Simulation summary

Formula, Space group, Case, Functional, Remark, Result, expt.
Bi3Sb5, R3m, -, LDA, -, atomic volume 31 Å³/atom, -
MnS, Fm-3m, -, GGA-PBE, not the ground state; doubtful, total magnetic moment per atom 2.1 Bohr magnetons per atom, -
MnMoGe2, P2_1, "(001) biaxial strain, ε = -1%", LDA, -, N(E) within ~0.2 eV of EF 0.723 states/eV per atom; degree of spin polarisation around EF 3.92 %; largest local magnetic moment (spin contribution) 2.178 μ_B, -
LiFeP2O7, P21, -3% uniaxial strain along [001], SevenNet-l3i5 (machine-learned potential), not the ground state, ΔE vs. the undeformed cell 3.156 meV/atom; stress along the uniaxial loading direction (positive for tension) -2.648 GPa, -
ordered Mg0.75Zn0.25O, R-3m, +0.5% uniaxial deformation along [11-20], MACE-MPA-0 (machine-learned potential), -, lowest zone-centre optic mode frequency (negative when imaginary) 112.8 cm-1, -
α-elemental tin, -, -, AM05, without LO-TO splitting, ω_max(Γ) 184 cm-1, "Sn (diamond cubic (alpha-Sn), Fd-3m): highest zone-centre phonon 198 cm⁻¹ (film, 300 K, Raman spectroscopy)"
1T-hafnium(IV) selenide, P-3m1, "(0001) in-plane biaxial strain of +3%, no out-of-plane cell relaxation", PBE+rVV10L, without LO-TO splitting, ω_max(Γ) 199 cm-1, -
B2 MgLu, Pm-3m, -, GGA-PBE, -, atomic volume 26 Å³/atom, volume 25.33 Å³/atom (diffraction)
ordered YSc0.5In0.5N2, I-4m2, -, GGA-PBE, -, lattice constant a 4.792 Å; unit-cell parameter c 9.473 Å; crystal density 6.010 g/cm³; average nearest-neighbor distance ⟨dNN⟩ 2.333 Å, -
ordered Sn0.25Si0.25Ge0.5, R3m, -, GGA-PBEsol, -, crystal density 4.896 g/cm³; average nearest-neighbor distance ⟨dNN⟩ 2.459 Å, -
ordered K0.5Li0.5NbSe2, P-3m1, +3% uniaxial deformation along [11-20], GGA-PBEsol, -, average transverse strain -0.724 %, -
BSb, P-6m2, -, LDA, -, polycrystalline shear modulus in the Voigt-Reuss-Hill approximation 31.46 GPa; VRH Young's modulus 79.08 GPa; single-crystal elastic constant C11 271.4 GPa; single-crystal elastic constant C12 98.28 GPa; single-crystal elastic constant C13 3.17 GPa; single-crystal elastic constant C33 24.42 GPa, -